TPSS gives ordered In0.25Ga0.75As0.75Sb0.25 in #38 (applied [010]–[100] shear of +4.5%) a calculated band gap of 0.00 eV.

DFT-HSE06 gives ordered Mg0.5Zn0.5Se in #156 (+2.4% biaxial strain parallel to (0001), zero out-of-plane strain) a calculated smallest direct gap of 2.391 eV.

DFT-PBEsol predicts that a sheet of ordered W0.5Mo0.5O3 (biaxially strained in plane by -0.8%) (remark: doubtful) has an electron affinity of 8.69 eV.

PBE+D3(BJ) gives gray arsenic in #166 a density of 5.959 g/cm³, a mean distance to the nearest neighbour of 2.535 Å, a lattice constant a of 3.785 Å, a lattice constant c of 10.10 Å and a shortest distance from As to another atom of 2.535 Å. As measured, it has a density of 5.73 g/cm³ (grey, 293 K) and a = 3.76, c = 10.555 Å (arsenic structure, 299 K, X-ray diffraction).

DFT-PBEsol predicts that lanthanum fluoride in #164 (at a pressure of 12 GPa) has a lattice constant a of 3.953 Å, a lattice constant c of 4.458 Å, a density of 5.393 g/cm³, a mean distance to the nearest neighbour of 2.303 Å and a mean distance from the La site to its 8 nearest neighbours of 2.341 Å. When LaF3 (P-3c1) at ambient pressure is measured, the density is 5.941 g/cm³ (single crystal, 299 K).

GLLB-SC gives CaCdF4 in #166 (+2.25% isotropic strain within the (10-10) plane) a mean electron mass of 0.70 m_e.

DFT-r2SCAN predicts that wolframite-type magnesium tungstate in #13 has a volume of 10.9 Å³/atom. In the lab, it shows a volume of 11.00 Å³/atom (diffraction).

DFT (LDA) predicts that ordered Cd0.5Zn0.5S0.5Se0.5 in #156 has a hole mass (harmonic mean over directions) of 0.277 m_e.

DFT-PBE predicts that MgO in Fm-3m has a highest zone-centre vibration of the computed cell of 542.3 cm⁻¹.

GFN1-xTB (tight binding) predicts that wurtzite gallium arsenide in #186 (+3% isotropic strain within the (0001) plane) has an energy relative to the unstrained cell of 15.62 meV/atom and a mean in-plane stress, positive in tension of 3.287 GPa.

SevenNet-0 (machine-learned potential) gives KTiHf2O6 in #38 an energy of formation of -2.94 eV/atom.

WC predicts that a sheet of vanadium(III) oxychloride (biaxially strained in plane by +2%) has a work function of 5.43 eV.